crystal	symmetry	case	experimental value	method	average volume per atom [Å³ per atom]
WY2O6	P-42_1m	-	WY2O6 (P212121): volume 13.01 Å³/atom (diffraction)	GGA-PBE	13.5
Cu2S	P2_1/c	-	Cu2S (P43212): volume 15.02 Å³/atom (diffraction)	r2SCAN+rVV10	14.5
Pd2Ir5P3	Cmcm	-	-	r²SCAN	14.4
SnCs3Te	P6_3/mmc	-	-	GGA-PBE	73.0
Cu2SrP4	I4/mmm	-	-	HSEsol	18.1
YLa2Ge6	Amm2	-	-	r²SCAN	23.2
C14 WBe2	P63/mmc	no spin	-	r²SCAN	10.4
rhombohedral LaGaO3	R-3c	-	volume 11.91 Å³/atom (diffraction)	r²SCAN	11.8
LiHF2	R-3m	-	-	r²SCAN	8.3
SrAs3	C2/m	-	-	GGA-PBE	25.7
TbTe	Pm-3m	-	TbTe (Fm-3m): volume 28.51 Å³/atom (diffraction)	GGA-PBE	27.3
AgGaSiSe4	I-4	-	-	r2SCAN+rVV10	24.2
Sn2AlBa2Li	P-4m2	-	-	GGA-PBE	31.4
In7Pt2U	I4/mmm	-	-	r²SCAN	23.1
Ta2Fe4O9	C2	-	-	r²SCAN	11.1
Si4P3H7	R3	-	-	r²SCAN	16.6
Pb2PoBr2	R-3m	-	-	rev-vdW-DF2	36.1
Cs3Al2F9	P-6m2	-	Cs3Al2F9 (P63/mmc): volume 17.80 Å³/atom (295 K, diffraction)	r²SCAN	36.2
Cd2P6O17	P21/c	-	volume 14.00 Å³/atom (diffraction)	r2SCAN+rVV10	13.8
ZnSiF6	R-3	-	-	r²SCAN	11.0
K2MgFeF6	P4/mmm	-	-	r2SCAN+U	13.3
Cs2NaMnF6	I4/mmm	-	-	r2SCAN+U	16.6
MnCoB	Amm2	-	-	r²SCAN	9.6
CdCuO2	I4/mcm	-	-	r²SCAN	11.8
Ba2SrWO6	C2/m	-	-	r²SCAN	15.8
Na3LaO3	P-31m	-	-	r²SCAN	15.7
CdMgTe2	P-4m2	-	-	r2SCAN+rVV10	34.0
LuAgSn	P63mc	-	-	GGA-PBE	23.2
RuCs2H6Te	Cm	-	-	r²SCAN	22.5
Au2EuNa	Cmcm	-	-	GGA-PBE	25.3
Sr2Ge5S12	P1	-	-	r²SCAN	26.0
Pa2O4Se	R-3m	-	-	r²SCAN	14.3